Simulation summary

Formula & Symmetry & Case & Method & Total magnetic moment per atom [Bohr magnetons per atom] & experimental value \\
\hline
BaMn2As2 & I4/mmm & at 20 GPa & TPSS & 0.67 & - \\
C14 ScFe2 & P63/mmc & -2% biaxial strain in the (10-10) plane & LDA & 0.85 & ScFe2 (P63/mmc): net moment 0.773 μB/atom (at 4 K, from magnetisation isotherms, on a powder) \\
MoVS$_{3}$Te & P3m1 & - & PBE+D3(BJ) & 0.11 & - \\
strontium iron niobate & P4/mmm & - & LDA & 0.36 & - \\
ScCrInC & P-6m2 & - & PBE & 0.34 & - \\
TiVFe2 & P4/mmm & +2.4% uniaxial strain along [001] & LDA & 0.13 & - \\
VSn$_{3}$S$_{8}$ & P2/m & -2.4% [010] uniaxial strain, lateral dimensions fixed & r²SCAN & 0.08 & - \\
MoCr$_{3}$O$_{8}$ & Cmmm & at p = 3 GPa & r²SCAN & 0.67 & - \\
Fe2InO4 & R-3m & +3% biaxial strain in the (0001) plane & PBEsol & 1.29 & - \\
Fe$_{4}$SbP & P4mm & fixed Fe$_{4}$AsP cell & PBE & 0.00 & - \\
CoNiSi & F$\bar{4}$3m & - & LDA (VWN) & 0.32 & - \\
LaFeO$_{2}$S & P4/mmm & - & RPBE & 0.68 & - \\
TiVO$_{4}$ & I$\bar{4}$m2 & uniaxial strain ε = +3.6% along [001] & HSE06 & 0.17 & - \\
CoCu & P3m1 & +1.5% biaxial strain in the (0001) plane, other dimensions held & PBE & 0.80 & - \\
BiVS$_{4}$ & P2/m & +1.5% [010] uniaxial strain, lateral dimensions fixed & LDA & 0.00 & - \\
Mn$_{3}$CrGeO$_{7}$ & P6$_{3}$ & - & r²SCAN & 1.42 & - \\
GdYO$_{3}$ & P3m1 & fixed LaYO$_{3}$ cell & HSE06 & 1.40 & - \\
trigonal MnBi$_{2}$Se$_{4}$ & - & - & rev-vdW-DF2 & 0.71 & - \\
Mn2CoFe & P4/mmm & - & WC & 1.77 & - \\
thortveitite-type copper(II) diphosphate & - & - & HSE06 & 0.18 & - \\
pyrophanite (manganese metatitanate) & - & biaxial ε$_{∥}$ = -3%, (0001) plane & HSE06 & 0.00 & - \\
CuCoNi$_{2}$ & F$\bar{4}$3m & - & AM05 & 0.64 & - \\
Zn$_{4}$CoGaO$_{7}$ & P6$_{3}$/mmc & - & PBE+U & 0.31 & - \\
L12 TiZn$_{3}$ & - & fixed VZn$_{3}$ cell & PBEsol & 0.00 & - \\